At the r2SCAN level, tetragonal BaSr3In4N4 in I4mm shows an electronic density of states near the Fermi level (within about 0.4 eV) of 0.185 states/eV per atom, a frequency of the highest optical mode at Γ in the computed cell of 602.3 cm-1 and a ΔH_mix relative to SrInN (P4/nmm) and BaInN (P4/nmm) of 16.69 meV atom⁻¹.

At the PBEsol level, tetragonal Ca3AsBrCl2 in P4/mmm shows a volume per atom of 27.2 Å³ per atom.

At the PBEsol level, rhombohedral YSc2In2N5 in R-3m shows an E_f of -1.12 eV atom⁻¹.

According to PBEsol, monoclinic PbGe5 in Cm has an electronic density of states near the Fermi level (within about 0.4 eV) of 0.142 states/eV per atom and a frequency of the highest optical mode at Γ in the computed cell of 261.8 cm-1.

At the PBEsol level, FeGaSn in F-43m (remark: not the ground state; doubtful) shows a bulk modulus B of 120 GPa.

According to r2SCAN, orthorhombic Hf3BN2 in Immm (-2.25% biaxial strain in the (001) plane, other dimensions held) (remark: without LO-TO splitting) has a top zone-centre optical mode of 707 cm-1.

At the PBEsol level, cubic Y3GaN in Pm-3m (+0.8% uniaxial strain along [001]) shows a volume per atom of 20.8 Å³ per atom.

According to PBEsol, tetragonal Cu5InGe in P4/mmm has a bulk modulus B of 126 GPa.

According to PBEsol, tetragonal CdHgS2 in P-4m2 (remark: doubtful: two programs disagree under PBEsol) has an average κL at room temperature of 2.218 W/mK, an in-plane (⊥ c) lattice thermal conductivity at room temperature of 2.456 W/mK and a Tr(κL)/3 at room temperature with zero isotopic mass variance of 2.242 W/mK.

At the r2SCAN level, triclinic Li2TlBiI4Br2 in P1 shows an E_f of -1.14 eV atom⁻¹.

According to PBEsol, rhombohedral BaSnTe2 in R-3m (on the lattice of SrSnTe2) has a calculated band-gap energy of 1.13 eV.

At the HSE06 level, HgCd5S4Te2 in R3 shows a ρ of 5.548 g/cm^3, a mean nearest-neighbor separation of 2.598 Å, an a of 7.490 Å, a lattice parameter c of 21.18 Å and an average nearest-neighbor distance at the 4-coordinate Cd site of 2.659 Å.

At the HSE06 level, PtZn2Ga in P4/mmm (remark: without LO-TO splitting) shows a top zone-centre optical mode of 233 cm-1.

At the SG4 level, tetragonal Zr2InSn in P4/mmm (remark: without LO-TO splitting) shows a top zone-centre optical mode of 203 cm-1.

According to r²SCAN0, trigonal Cd3Hg2Zn3S8 in P3m1 (-3% biaxial strain in the (0001) plane, other dimensions held) has a calculated band-gap energy of 2.57 eV.

In experiments on unstrained GaN (P63mc), the volume is 11.52 Å³/atom (diffraction). According to GFN1-xTB (tight binding), wurtzite GaN (+2.4% uniaxial strain along [1-100]) has a volume per atom of 13.1 Å³ per atom.